Calculated properties

Crystal  Space group  System  Method  Remark  Result  experiment
Cd3Zn2S2Te3  Imm2  -  r2SCAN  -  hole conductivity effective mass (directional harmonic mean) 0.290 m_e  -
HfGeO4  C2/c, #15  point defect Ta_Hf, substituted fraction x = 1/4  LDA  -  M_tot per cell 1 μB; highest spin magnetic moment among all atomic sites 0.672 μB  -
SrS2  C2/c, #15  -  HSE06  -  calculated largest energy gap near the Fermi level 2.509 eV; calculated energy gap between occupied and unoccupied states 2.509 eV  SrS2 (C2/c): band gap = 2.47 eV (nanostructure, diffuse reflectance)
Hf4TaN4  I4/m, #87  -  PBEsol  -  density of states within about 0.2 eV of the Fermi energy 0.293 states/eV per atom; VRH shear modulus G 155.6 GPa; Young's modulus (Voigt–Reuss–Hill average) 390.0 GPa; C11 514.3 GPa; C12 185.9 GPa; C13 111.7 GPa  -
Mg3NiO4  Cmmm, #65  -  PBEsol  -  volume per atom 9.2 Å³ per atom  -
In2Al5P3As4  R3m, #160  point defect Te_P (next to 4 Al), substituted fraction x = 1/9  r2SCAN+D3(BJ)-ATM  -  substitutional energy 1.57 eV  -
CdI2-type SiS2  -  point defect Mo_Si, substituted fraction x = 1/9  rVV10  -  substitutional energy 0.60 eV  -
CaPtAl  -  (10-10) film, about 12 Å thick (on the ordered crystal's own axes), with Mg for the outermost Ca  PBEsol  doubtful  density of states within about 0.2 eV of the Fermi energy 0.445 states/eV per atom  -